First-principles data

hexagonal Be3Tc (P63/mmc)
functional: GGA-PBE
density: 5.40 g/cm³
cohesive energy: 4.71 eV/atom
states at Fermi level: 0.58 per eV per atom

cubic F6PbSi (Fm-3m)
functional: r²SCAN
share of Pb s in the valence edge: 39 %

Ru4Pt5Sb (Cmmm)
functional: r²SCAN
net moment: 0.00 μB/atom

orthorhombic H2O2Zn (Aea2)
functional: r2SCAN+rVV10
density: 3.67 g/cm³
energy above competing phases: 29 meV/atom
cohesive energy: 3.69 eV/atom
lab value: H2O2Zn (ε, P212121): density 3.053 g/cm³

orthorhombic BaNb2O6 (Pbam)
functional: HSE
calculated least direct gap: 4.71 eV
density: 5.60 g/cm³
energy above competing phases: -52 meV/atom
lab value: BaNb2O6 (C2221): band gap 3.77 eV (powder, diffuse reflectance); BaNb2O6 (orthorhombic): density 5.44 g/cm³ (298 K)

monoclinic CrMn2O6Rb (C2/m)
functional: r²SCAN
density: 4.73 g/cm³
cohesive energy: 4.91 eV/atom
states at Fermi level: 0.232 per eV per atom

CeTi7Fe8 (Pm-3m)
functional: r²SCAN
net moment: 0.34 μB/atom

tetragonal Mn4NaP3 (I4mm)
functional: r²SCAN
density: 3.48 g/cm³
energy above competing phases: 53 meV/atom
cohesive energy: 3.58 eV/atom